DFT results

Task: estimate the r2SCAN+rVV10 result for LaCo₂B₂ in I4/mmm, No. 139.
Answer: density of states within about 0.2 eV of the Fermi level 0.399 states/eV per atom, Drude plasma energy (mean over directions) 3.939 eV, Drude plasma energy (in the basal plane) 3.611 eV, Drude plasma energy (along c) 4.524 eV, resistivity times mean free path, ρλ (mean over directions) 14.27 10⁻¹⁶ Ω m² and resistivity times mean free path, ρλ (in the basal plane) 16.60 10⁻¹⁶ Ω m²

Q: What does DFT-PBE give for delafossite CuInO2 in R-3m?
A: The calculated smallest direct gap is 0.586 eV.

Task: estimate the PBEsol+D3(BJ) result for AlGaF₆ in R-3, No. 148.
Answer: volume 11 Å³/atom

In experiments on ZnTiO3 (R-3), the band gap is 3.06 eV.
Task: estimate the mBJ result for ilmenite-type zinc metatitanate in R-3, No. 148.
Answer: calculated band gap 3.9 eV

Q: What does DFT-PBEsol give for NbWC in P4/nmm?
A: The density of states within about 0.2 eV of the Fermi level is 0.472 states/eV per atom, the shear modulus (Hill average) is 158.6 GPa, the Young's modulus (Hill average) is 403.6 GPa, the elastic constant C11 is 476.8 GPa, the elastic constant C12 is 190.4 GPa and the elastic constant C13 is 194.4 GPa.

Task: estimate the RPBE result for W₂VN₃ in P-6m2, No. 187.
Answer: volume 10 Å³/atom

In experiments on Nb (Im-3m) at ambient pressure, the volume is 17.98 Å³/atom (diffraction).
Q: What does DFT-PBEsol give for Nb (niobium) in Im-3m, No. 229 (under 20 GPa)?
A: The volume is 16 Å³/atom.

Task: estimate the LAK result for YAg2Sn in Fm-3m.
Answer: volume 23 Å³/atom

Measurements on SrS (Fm-3m) at ambient pressure find a volume of 27.26 Å³/atom (diffraction).
Q: What does DFT-PBEsol give for rock salt strontium sulfide (under 2 GPa)?
A: The volume is 26 Å³/atom.

Q: What does LAK give for D022 vanadium trialuminide ((001) plane strained biaxially by +3%)?
A: The mean Fermi velocity is 2.218 10⁵ m/s.

Measurements on unstrained AuIn2 (Fm-3m) find a resistivity of 8 μΩ cm (295 K, quoted from Jan et al.) and a resistivity of 6.3 μΩ cm (273 K).
Q: What does DFT-PBEsol give for AuIn2 in Fm-3m (-3% biaxial strain in the (001) plane)?
A: The resistivity from phonons at 300 K (in the basal plane) is 7.129 μΩ cm, the resistivity from phonons at 300 K (along c) is 6.417 μΩ cm, the electron-phonon coupling constant λ is 0.369 and the electrons' mean free path at 300 K is 16.72 nm.

Task: estimate the DFT-PBEsol result for Sc2GaN3 in Immm.
Answer: volume 11 Å³/atom